Computed values

## ErCo₂Si₂ in I4/mmm
r2SCAN results
volume: 14 Å³/atom
measured: volume = 14.56 Å³/atom (295 K, diffraction)

## BaLaGaO₄ in P2₁2₁2₁
r2SCAN results
volume: 15 Å³/atom
measured: volume = 15.42 Å³/atom (diffraction)

## VOsB₄ in P6₃/mmc
r2SCAN results
volume: 9 Å³/atom

## TlHfF7 in P42nm
r2SCAN results
volume: 15 Å³/atom

## BiO₂ in P3̄m1
PBE results
volume: 20 Å³/atom
measured: BiO2 (P21/m): volume = 23.80 Å³/atom (298 K, diffraction)

## TiAsTe in Immm
r2SCAN results
volume: 20 Å³/atom
measured: volume = 20.00 Å³/atom (153 K, diffraction)

## NaLa₈H₈S₆ in R3m
r2SCAN results
volume: 20 Å³/atom

## LaN in Cmcm
r2SCAN results
volume: 20 Å³/atom
measured: LaN (Fm-3m): volume = 18.50 Å³/atom (diffraction)

## ordered In₀.₅Al₀.₅I₂ in I4̄2m
HSE06+D3 results
volume: 41 Å³/atom

## Si51Se in R3
r2SCAN results
volume: 20 Å³/atom

## NaAlS₂ in I4̄2d
r2SCAN+rVV10 results
volume: 22 Å³/atom

## KAlTe₂ in I4/mcm
r2SCAN+rVV10 results
volume: 32 Å³/atom

## LaOsSi in P4/nmm
r2SCAN results
volume: 22 Å³/atom

## rhombohedral InSe
r2SCAN+rVV10 results
volume: 29 Å³/atom

## CsNbRh5As2 in P4/mmm
PBE results
volume: 20 Å³/atom

## rhombohedral perovskite CsGeBr₃
r2SCAN+rVV10 results
volume: 35 Å³/atom